formula	symmetry	system	theory	result	observed
RhPtGa	Pnma	-	DFT (r2SCAN)	largest local moment 0.26 Bohr magnetons; J_s 0.09 T; modulus of the electron spin polarization P(E_F) 10 %; energy advantage of parallel spin alignment over the best alternative arrangement 7.7 meV per magnetic atom	-
TlFeSe2	C2/m	-	DFT (r2SCAN)	energy lowering from the trial's own spin structure to the most stable one found, whether collinear or non-collinear 0.0 meV per magnetic atom; energy gain of noncollinear order at fixed geometry 0.0 meV per magnetic atom; energy gain of noncollinear order over the lowest collinear state 0.0 meV per magnetic atom; E(lowest coplanar or collinear) − E(noncoplanar) 0.0 meV per magnetic atom; energy gain of the most stable spin configuration, collinear or otherwise, over ferromagnetic alignment 515 meV per magnetic atom; μ₀M (noncollinearity allowed) 0.00 T	-
Cu3NbS4	I222	-	HSE06, on the structure from r2SCAN+rVV10	optical dielectric constant ε_∞ calculated with HSE06 7.59	-
Cs2PbSn	C2/c	-	hybrid DFT (HSE06)	calculated minimum vertical gap between the valence and conduction bands 1.46 eV	-
tolbachite (CuCl2)	-	double counting: following, kelvin: 600	PBEsol+DMFT at 600 K	magnetic-ion share of the DOS at whichever edge of that gap has the smaller share 0.0 %	-
Sr2CrOsO6	Pmma	-	r2SCAN linear response, Monte Carlo	antiferromagnetic ordering temperature T_N from linear-response exchange parameters 527 K	-
Ho2SbTe	P-6m2	-	DFT (r2SCAN)	density 8.09 g cm⁻³; energy relative to the most stable decomposition products 32 meV per atom; density of states at the Fermi level 0.35 per eV per atom	-
OsPtAl2	P4/mmm	-	DFT (r2SCAN)	enthalpy of formation -0.85 eV atom⁻¹	-
breithauptite (NiSb)	P63/mmc	-	r2SCAN+rVV10	density 8.85 g cm⁻³; energy relative to the most stable decomposition products -81 meV per atom; atomization energy per atom 4.13 eV atom⁻¹; density of states at the Fermi level 0.42 per eV per atom	density = 8.74 g/cm³ (hexagonal, 298 K)
CuAu-ordered CuInTe2	P-4m2	-	DFT-PBE	magnetic moment per atom 0.00 μB/atom	-
Cu2HgSI2	Cmc21	-	HSEsol	calculated minimum vertical gap between the valence and conduction bands 1.83 eV; density 6.51 g cm⁻³; energy relative to the most stable decomposition products -2 meV per atom	-
Ba2MnRuO6	I4/mmm	-	r2SCAN+U	incompressibility 145 GPa	-
L21 ThAu2In	-	-	DFT-PBEsol	atomic volume 22.1 Å^3/atom	volume = 22.09 Å³/atom (diffraction)
HfTiAl	P63/mmc	-	DFT (r2SCAN)	largest local moment 0.74 Bohr magnetons; J_s 0.00 T; modulus of the electron spin polarization P(E_F) 0.0 %; energy advantage of parallel spin alignment over the best alternative arrangement -22 meV per magnetic atom	-
CoMnO2(OH)2	Pm	-	DFT (r2SCAN)	largest local moment 2.53 Bohr magnetons; J_s 0.00 T; energy advantage of parallel spin alignment over the best alternative arrangement -88 meV per magnetic atom	-
NaNiF4	Immm	-	r2SCAN+U	enthalpy of formation -2.26 eV atom⁻¹	-
MoSeS	P-3m1	-	r2SCAN+D4	density 5.83 g cm⁻³; energy relative to the most stable decomposition products 12 meV per atom	-
CoVF8	C2/c	-	r2SCAN+U	density 2.95 g cm⁻³; energy relative to the most stable decomposition products 7 meV per atom	-
ScRh2Al	Fm-3m	-	the RPA on formation and cohesion (on PBEsol's orbitals)	formation energy in the random phase approximation -1.11 eV atom⁻¹; cohesive energy E_coh from ACFDT-RPA 5.52 eV atom⁻¹	-
BaEr3O4N	Cmc21	-	DFT-PBE	density 8.58 g cm⁻³; energy relative to the most stable decomposition products 37 meV per atom	-
NaAlMoO5	C2/c	-	DFT-PBE	atomic volume 13.0 Å^3/atom	-
Tc6N	P-31m	-	DFT (r2SCAN)	incompressibility 329 GPa	-
Cs3CoF6	I4/m	element: Co	PBEsol+U+V	average linear-response Hubbard U 5.68 eV; average metal–ligand intersite Hubbard V from linear response 1.71 eV; d character of the VBM (PBEsol+U+V) 20 %	-
Sr2ScRuO6	P21/c	-	r2SCAN+rVV10	calculated minimum vertical gap between the valence and conduction bands 0.77 eV	-